HSE predicts that BeHg3TeS3 in R3m has a volume of 25 A^3/atom.
r²SCAN predicts that WRu2Ga in Fm-3m has an E_f of -0.1 eV atom⁻¹.
GGA-PBEsol predicts that 3R-AgGaO2 (-3% biaxial strain in the (0001) plane) has a volume of 11 A^3/atom. As measured, unstrained AgGaO2 (Pna21) has a volume of 13.59 Å³/atom (293 K, diffraction).
HISS+SOC predicts that HgGaSTe in P-3m1 has a calculated band gap Eg of 0.0 eV.
HSE gives BaRhInSn in R3m a mean density of states in a window of roughly ±0.2 eV centred on EF of 0.564 states/eV per atom and an average band velocity magnitude at EF of 5.229 10⁵ m/s.
PET-OMAD-S (machine-learned potential) predicts that Mg3BN3 in P4/mmm has a volume of 11 A^3/atom. Measurements on Mg3BN3 (P63/mmc) find a volume of 12.46 Å³/atom (diffraction).
GGA-PBEsol gives Ag2ZnGeTe4 in I-4 an E_f of -0.1 eV atom⁻¹.
HSE predicts that hcp Al (+3.6% shear strain between [1-100] and [0001]) has a lowest zone-center optical phonon frequency (negative if imaginary) of 137.9 cm^-1.
HSE12s predicts that Mn10PbSi in C2/m (remark: doubtful: it relaxed to a cell whose proportions differ from the given one's by over 8%) has a calculated band gap Eg of 0.0 eV.
HISS predicts that fluorite-type SnO2 in Fm-3m has a calculated band gap Eg of 2.8 eV. Experimentally, SnO2 (P42/mnm) has a band gap of 3.5 eV (approximate).
GGA-PBEsol gives Na2TlPO4 in I-42m an E_f of -2.0 eV atom⁻¹.
DFT-LDA gives KAgO2 in Cmcm a volume of 17 A^3/atom.
HSE predicts that β-W (-0.5% uniaxial strain along [110]) has a lowest zone-center optical phonon frequency (negative if imaginary) of 99.76 cm^-1.
PET-MAD-S 1.6 (machine-learned potential) gives KRb2Ag3Sb2 in R-3m an E_f of -0.4 eV atom⁻¹.
r²SCAN gives rock-salt CaO in Fm-3m (+1.6% uniaxial strain along [110]) a calculated Eg^dir of 4.524 eV. As measured, unstrained CaO (NaCl type, Fm-3m) has a smallest direct gap of 6.88 eV (single crystal, 2 K, direct gap at X point).
PET-OMAD-S (machine-learned potential) gives Nb2W4Mo3 in P-3m1 (remark: without LO-TO splitting) a maximum zone-center phonon frequency (no LO-TO splitting) of 235 cm^-1.
QSGW gives BaSiN2 in I-42d a calculated Eg^dir of 4.366 eV. In experiments on BaSiN2 (Cmce), the optical gap is 4.1 eV (roughly, at an unstated temperature).
r²SCAN gives CuAlSTe in Cc a static εr of 9.
HSE06+BSE predicts that Tl2CdZnF6 in P4/mmm (at 6 GPa) has a refractive index n at 589 nm with electron-hole interaction of 1.960.
r²SCAN gives ordered In0.25Ga1.25Al0.5O3 in P1 (remark: doubtful: the cell isn't fully relaxed) an E_f of -2.3 eV atom⁻¹.
r²SCAN gives B2 MgAg in Pm-3m a volume of 18 A^3/atom. Experiment gives it a volume of 17.64 Å³/atom (diffraction).
r²SCAN+D3(BJ)-ATM predicts that fluorite CaF2 has a static εr of 7. Experiment gives CaF2 (Fm-3m) a static permittivity of 6.64 (303 K).
PET-OMat-S (machine-learned potential) predicts that Ru3AlNi2 in P3m1 has a bulk modulus K of 225 GPa.
SevenNet-0+D3(BJ) (machine-learned potential) gives Ba2AlTaO6 in Fm-3m a volume of 13 A^3/atom.